First-principles data

formula & space group & case & method & remark & result & experimental value \\
\hline
Mg$_2$Ni$_3$As & R-3m & - & mBEEF & - & D(E) averaged from about 0.2 eV below to about 0.2 eV above E$_F$ 0.504 states/eV per atom & - \\
Sc$_3$Hf$_2$AlRh$_6$ & Immm & biaxial ε$_∥$ = -2.4%, (010) plane & DFT-PBEsol & without LO-TO splitting & highest-frequency Γ mode without LO–TO splitting 282 cm⁻¹ & - \\
hexagonal moly disilicide & - & biaxial ε$_∥$ = -2.4%, (10-10) plane & DFT-HSE06 & - & theoretical electronic band gap 0.45 eV & - \\
Mo3N & P-6m2 & - & DFT-PBEsol & - & lowest zone-centre optic mode frequency (negative when imaginary) 49.65 cm⁻¹ & - \\
SeO2 & Fdd2 & - & DFT-PBEsol & - & average volume per atom 13.9 Å³ per atom & SeO2 (P42/mbc): volume = 14.75 Å³/atom (286 K, diffraction) \\
tricalcium dinitride (Ca$_3$N$_2$) & P-3m1 & biaxial ε$_∥$ = +2.4%, (10-10) plane & DFT-HSE06 & - & lowest zone-centre optic mode frequency (negative when imaginary) 115.3 cm⁻¹ & - \\
SnCGeSi$_5$ & Pmm2 & +4.5% [001]/[010] shear strain & DFT-HSE06 & - & D(E) averaged from about 0.2 eV below to about 0.2 eV above E$_F$ 0.050 states/eV per atom; strain energy 9.171 meV per atom; shearing stress (τ) 3.425 GPa & - \\
PbSi$_5$ & C2/m & - & MACE-MPA-0 (machine-learned potential) & without LO-TO splitting & highest-frequency Γ mode without LO–TO splitting 421 cm⁻¹ & - \\